Simulation summary

Compound & Space group & Method & Volume [Å³/atom] & lab value \\
\hline
W$_3$TiLiSi$_8$N$_{16}$ & P6$_3$/mmc & r²SCAN & 10.5 & - \\
hafnium tantalum nitride Hf$_7$Ta$_5$N$_{18}$ & P3 & r²SCAN & 12.1 & - \\
half-Heusler MgLiAs & - & r2SCAN+rVV10 & 19.4 & - \\
Sr$_{23}$SiO$_{24}$ & Cm & r²SCAN & 17.2 & - \\
tetragonal Sc4ErSbAs4 & I4/m & r²SCAN & 22.2 & - \\
Ca$_6$NiAu$_5$ intermetallic & P4/mmm & r²SCAN & 22.8 & - \\
Ta2Se & P4/nmm & r2SCAN+D4 & 19.1 & volume = 18.67 Å³/atom (diffraction) \\
yttrium nickel rhodium antimonide Y$_3$Ni$_2$RhSb$_3$ & Pnma & r²SCAN & 20.5 & - \\
Pd$_6$CaNa$_2$RbB$_2$ & P6/mmm & r²SCAN & 18.4 & - \\
cadmium zinc selenide Cd$_2$ZnSe$_3$ & Cc & HSE06 & 26.9 & - \\
Ti4Cd2C3 & P-3m1 & r²SCAN & 13.4 & - \\
BaYGaTaN3 & P21/m & r²SCAN & 17.7 & - \\
palladium platinum tin silicide Pd$_3$Pt$_3$Sn$_2$Si & P-62m & r²SCAN & 16.3 & - \\
W$_4$Ti$_{12}$Sc$_2$B$_4$C$_{17}$ & R-3m & r²SCAN & 10.1 & - \\
HgSb$_2$O$_6$ & P-31m & r2SCAN+D4 & 13.2 & - \\
Al$_2$CaSiC$_3$ & P6$_3$mc & r²SCAN & 12.1 & - \\
molybdenum osmium iridium nitride Mo$_6$Os$_7$Ir$_2$N$_3$ & P-62m & r²SCAN & 12.9 & - \\
zirconium tungsten nitride Zr$_{15}$WN$_{16}$ & P-6m2 & r²SCAN & 11.9 & - \\
Nd2MoTe4O14 & P-1 & r²SCAN & 16.1 & volume = 15.83 Å³/atom (293 K, diffraction) \\
silver gold arsenide Ag$_7$Au$_8$As & I4/mmm & r²SCAN & 17.5 & - \\
Lu2Pt2O7 & Fd-3m & r²SCAN & 11.7 & - \\
PbGa$_4$CdRh$_2$Ni$_3$ & P4/nmm & r²SCAN & 14.7 & - \\
sodium lanthanum oxide NaLa$_6$O$_9$ & R-3m & r²SCAN & 17.9 & - \\
lithium scandium hafnium nitride Li$_4$ScHf$_2$N$_5$ & P2$_1$/c & r²SCAN & 10.1 & - \\